1. W2MoSi6 (space group C2/m), (100) slab, 17.6 Å thin film: rev-vdW-DF2 (remark: doubtful: it includes the strain energy of another functional's geometry) surface formation energy 2.67 J/m²
2. alpha-Ga2O3, neutral Li_i defect, 40-atom cell, Ga-rich growth conditions: BLYP+D3 (remark: doubtful: it includes the strain energy of another functional's geometry) formation energy 0.57 eV
3. CdZnSe2 (space group P3m1), (11-20) slab, 10.5 Å thin film: PBE theoretical smallest direct gap 1.521 eV [experiment: bulk CdZnSe2 (alloy, F-43m): band gap = 2.1 eV (experimental value quoted from Adachi's 2009 compilation)]
4. ZrGeO4 (space group Cmmm): HSE06@PBE theoretical smallest direct gap 3.239 eV
5. AgAl (space group Pm), Zn_Ag defect (site 3 of 4), 25% Zn doping, +1.5% biaxial strain in the (001) plane: LDA (remark: doubtful: the k-mesh, or the interpolation on it, may be too coarse) DOS within ~0.4 eV of E_F 0.347 states/eV per atom
6. TbN (space group Fm-3m): PBE lattice constant a 4.908 Å, mass density 9.717 g/cc, average nearest-neighbor distance ⟨d_NN⟩ 2.454 Å, shortest interatomic distance 2.454 Å [experiment: a = 4.92 Å, density = 9.57 g/cm³ (cubic, theoretical (fully dense) density)]
7. HfWO4 (space group Cmmm), (010) surface, 6.9 Å film: PBEsol DOS within ~0.2 eV of E_F 0.696 states/eV per atom
8. Pt2Mo-type VNi2 (space group Immm), (010) slab, 8.9 Å thin film: PBEsol DOS within ~0.2 eV of E_F 1.314 states/eV per atom
9. NbSi2 (space group P3112), Mo_Nb defect, 1 of 9 replaced: r²SCAN lattice constant a 4.779 Å, cell length c 6.564 Å, ⟨d_NN⟩ (dopant site, 10-fold coordination) 2.676 Å, change in cell volume per atom -0.951 %
10. Pt2GeSi (space group Pmn21): r²SCAN cell volume per atom 15.8 A^3/atom
11. Ga2AlInAs2BiSb (space group Pm): HSE06 (remark: doubtful: it includes the strain energy of another functional's geometry) excess enthalpy over a mechanical mixture of Pm Ga2AlInAs2Sb2 and Pm Ga2AlInAs2Bi2 8.221 meV per atom
12. B11 ZrAg (space group P4/nmm), (001) slab, 6.5 Å thin film: LDA theoretical energy gap 0.00 eV